Simulation summary

formula, space group, case, expt., method, average volume per atom [Å³ per atom]
monoclinic ZnWO4, -, -1% uniaxial strain along [001], unstrained ZnWO4 (P2/c): volume 11.03 Å³/atom (diffraction), PBEsol, 10.9
orthorhombic Sc2PtAgAl4, "Amm2, orthorhombic", -, -, SevenNet-0 (machine-learned potential), 17.9
tetragonal SrMnZnP, "P4/nmm, tetragonal", -, -, MACE-MPA-0 (machine-learned potential), 20.1
orthorhombic CrPSiO, "Pmc21, orthorhombic", spins parallel, -, optPBE-vdW, 17.1